Calculated properties

* Ga4I7 [R-3m]: DFT (r2SCAN) calculated band gap 1.09 eV
* Ni2CoIn3 [Cmmm]: DFT-LDA formation energy per atom -0.17 eV/atom
* SnAsGe2 [Pmm2], pressure: 2 GPa: DFT-LDA mean atomic volume 19.9 Å³ per atom
* LaYO3 (lanthanum yttrium oxide) [P3m1]: DFT-LDA (remark: doubtful: it includes the strain energy of another functional's geometry) formation energy per atom -3.81 eV/atom
* Pd3Ni [C2/c]: DFT (r2SCAN) average DOS within approximately ±0.2 eV of the Fermi level 0.829 states/eV per atom, spin polarization near the Fermi level -59.36 %, maximum spin magnetic moment on a single atom 1.144 μB
* ScCu2AlO4 [P-3m1]: DFT-LDA (remark: without LO-TO splitting) ω_max(Γ) 792 1/cm
* MnCoPt6 [Pmm2]: DFT (r2SCAN) net magnetic moment μ 0.98 Bohr magnetons per atom
* beta-gallium(II) sulfide [P63/mmc], biaxially strained by +1.5% in the (0001) plane: DFT-LDA (remark: without LO-TO splitting) ω_max(Γ) 359 1/cm; vs experiment: unstrained GaS (layered hexagonal, P63/mmc): highest zone-centre phonon 359 cm⁻¹ (Raman spectroscopy)
* Ca2BiTaO6 [I4/m]: DFT (r2SCAN) calculated band gap 2.88 eV
* BaSrZr2O6 [Amm2]: DFT (r2SCAN) (remark: doubtful: this method may have relaxed the cell to another structure than the given one) mean atomic volume 14.6 Å³ per atom
* ordered AlP0.25Sb0.75 [Amm2], with the lattice vectors of Ga4PSb3: hybrid DFT (HSE06) calculated band gap 0.99 eV
* CoNi4Si10 [R-3m], +1.2% biaxial strain in the (0001) plane: BLYP average DOS within approximately ±0.4 eV of the Fermi level 0.227 states/eV per atom
* ordered Hf0.5Ti0.5O2 [Pmc21]: DFT-LDA a-axis length 3.810 Å, b lattice parameter 9.252 Å, length of lattice vector c 6.075 Å, mass per unit volume 4.503 g/cm^3, mean distance to the closest neighbouring atom 1.879 Å; vs experiment: Hf0.5Ti0.5O2 (Pbcn): density 7.21 g/cm³
* HfO2 (hafnium oxide) [P42/nmc]: DFT (PBE) mean atomic volume 11.3 Å³ per atom; vs experiment: HfO2 (P21/c): volume 11.53 Å³/atom (diffraction)
* SnGe3S4 [Cmmm]: SevenNet-0 (machine-learned potential) (remark: without LO-TO splitting) ω_max(Γ) 221 1/cm
* EuPtGe2 [Immm]: PBE+U formation energy per atom -0.73 eV/atom